Crystal	Space group	Case	Functional	Remark	Result	observed
a free-standing (-101) film of 8 cation layers cut from monoclinic (P21/c) Hf0.5Zr0.5O2	-	Hf and Zr in alternate planes, with 1 × (O replaced by NH) on each face per 35 Å² cell	HSE06 on r2SCAN+rVV10 geometries	not checked against measurements	surface energy per unit area (mean of both faces, relative to the crystal and free NH3 and H2O at 0 K) 1.8 J/m^2; energy measured from bulk monoclinic (P21/c) and reservoirs of free NH3 and H2O at 0 K 498.0 meV per cation; ΔE per O → NH substitution vs. the bare slab (NH3 in, H2O out, negative if favorable) 0.899 eV	-
orthorhombic IrSi	#62	V_IrV_Si	RPBE	the same calculation in r2SCAN missed its lab check on diffusion in compounds; the perfect crystal would probably distort at 0 K; a lower path may exist; the crystal distorts easily, so it may depend on the cell	Em (∥ a) 1.74 eV; activation energy for a-axis migration, measured from the lowest-lying metastable configuration on the path 1.31 eV; migration energy Em (∥ b) 1.33 eV; migration energy along b, referenced to the lowest-energy metastable state on the migration path 1.04 eV; migration energy along the c axis 1.74 eV; diffusion barrier along [001] with the lowest metastable state along the pathway as the energy zero 1.31 eV	-
polar orthorhombic (Pca21) HfO2	-	stress-free, single domain, axis 1 the long one and 3 along the polarization as counted from fluorite	PBEsol	not checked against measurements	piezoelectric tensor element e33 -1.34 C/m2; piezoelectric tensor element e31 -1.53 C/m2; piezoelectric tensor element e32 -1.40 C/m2; piezoelectric tensor element e15 -0.23 C/m2; piezoelectric tensor element e24 0.68 C/m2	-
iPrOH adsorbed on bare RuAl(110)	-	molecularly adsorbed at 1.00 per nm²	r2SCAN+rVV10	-	shortest O_ads–Ru_surf bond distance 2.26 Å; largest change in C-O bond length on adsorption 0.024 Å; largest change in C-H bond length on adsorption 0.018 Å	-
orthorhombic NiSi	#62	-	r2SCAN	-	bulk modulus K 182 GPa	bulk modulus 165 GPa (powder, 300 K, synchrotron X-ray diffraction in a diamond anvil cell)
Si dangling bond (backed by two Ge and one Si) with added OH near the interface of HfO2/SiO2 on Si0.75Ge0.25(001) strained to Si	-	in Si0.75Ge0.25, 0.6 Å from interface 4 (lower (001) face of Si0.75Ge0.25, against SiO2)	HISS	one site in one model; the site was built around H, so may be tight; a lower structure may be missing; not checked against measurements	EB vs. free OH radical, positive if bound, constant charge 0 4.31 eV; binding energy (positive if bound) relative to a free OH radical (Fermi level at the VBM of Si0.75Ge0.25) 4.31 eV; binding energy (positive if bound) relative to a free OH radical (Fermi level at mid-gap of Si0.75Ge0.25) 4.31 eV; binding energy (positive if bound) relative to a free OH radical (Fermi level at the CBM of Si0.75Ge0.25) 3.95 eV	-
SiHCl* → SiH* + Cl* on Si-terminated TiSi(210) (b < c < a)	-	-	optB88-vdW//rev-vdW-DF2	not checked against measurements	surface reaction energy ΔE, each adsorbate in its own cell -0.03 eV	-
HCO/Mo(321) adsorption system	-	-	r2SCAN+rVV10//rev-vdW-DF2	the same calculation in rev-vdW-DF2 missed its lab check	formation energy referenced to gas-phase CH4, H2O and H2 0.21 eV	-
adsorbed acetylacetonato complex PtO(acac) on Pt(111)	-	acac: acetylacetonate	rev-vdW-DF2	this method missed its lab check	ΔEf [Pt(s), CH4(g), H2O(g), H2(g) reference] 6.57 eV	-
gas-phase dissociation MoMe3⁺ → MoMe2⁺ + CH3	-	-	ωB97M-V//ωB97X-D3(BJ)	not checked against measurements	dissociation energy (T = 0 K) 2.39 eV	-
α-quartz SiO2	#154	interstitial Li atom (Li_i)	DD-RSH-CAM	a lower state may be missing; this method missed its lab check on levels	luminescence band width at 300 K for capture of a hole by the defect with charge 0 1.21 eV	-
L12 Al3Sc	#221	Fe substitutional on Al (FeAl)	r2SCAN	not checked against measurements	lowest principal value of the force dipole tensor (positive when it dilates the crystal) -2.1 eV; intermediate principal elastic dipole component (sign convention: positive = expansive) -2.1 eV; largest eigenvalue of the defect force-dipole tensor (positive when the defect expands the lattice) -0.7 eV	-
Si-centred dangling bond with O₂Si back-bonds near the interface of SiO2 on Si(001), model #2	-	0.9 Å from interface 1 on the amorphous SiO2 side	HISS	one site in one model; one charge is only metastable; the defect moves or rebonds away from this site; a nearby site is lower; a lower state of another sort isn't counted; the same calculation in HSE06 missed its lab check	+1/0 trap level above the silicon valence band edge 1.96 eV; +1/-1 trap level above the silicon valence band edge 1.82 eV	-
Si(100)-(2×1), with one H on each dimer atom	-	etch step (*Si)2(*SiH)Si(OH) + H2O2(g) → (*Si)2Si(OH)2 + *SiH(OH) (H2O2 breaking the Si-Si dimer bond), 1.18 nm² cell	r2SCAN+rVV10	-	length of the new Si-O bond in the product (shorter of two) 1.63 Å; length of the new Si-O bond in the product (longer of two) 1.68 Å	-
gas-phase electron-impact dissociative ionization ReOBr + e⁻ → Br⁺ + ReO + 2e⁻	-	-	r2SCAN-D4//ωB97X-D3(BJ)	not checked against measurements; a ground state's spin is unsure; lacks the spin-orbit correction	thermodynamic threshold energy at 0 K 16.23 eV	-
HCl on the Al-terminated (110) surface of Al3Ti	-	-	rev-vdW-DF2	-	vibrational zero-point energy change accompanying adsorption 0.01 eV; Bader charge on the adsorbate (net) -0.11 e; change in work function due to adsorption of one adsorbate per 1.4 nm² 0.27 eV; highest harmonic vibrational frequency of the adsorbate 2482 cm⁻¹	-